Calculated properties

formula; space group; functional; remark; atomic volume [Å3/atom]; measured
Li2Mo2O5(SeO3)2; Pmn21; HSE06; -; 13.2; -
L21 Rh2MnSn; -; MACE-MPA-0 (a learned potential that was trained on PBE), at its own relaxed structure and not DFT's; -; 15.6; volume 15.20 Å³/atom (diffraction)
hexagonal La5Ge3; P6_3/mcm, No. 193; r2SCAN0; -; 30.8; -
RTA (RbTiO(AsO4)); -; RPBE; -; 16.2; volume 14.78 Å³/atom (10 K, diffraction)
CsCl-type TlI; Pm-3m, No. 221; r2SCANh; -; 38.2; volume 36.99 Å³/atom (diffraction)
CuFeS2; I-42d; RPBE; -; 18.8; volume 18.22 Å³/atom (diffraction)
C15 GdAl2; -; r²SCAN; -; 20.5; -
trirutile CoSb2O6; -; HSE06+D3; D3 may have made this false; 11.0; volume 11.14 Å³/atom (diffraction)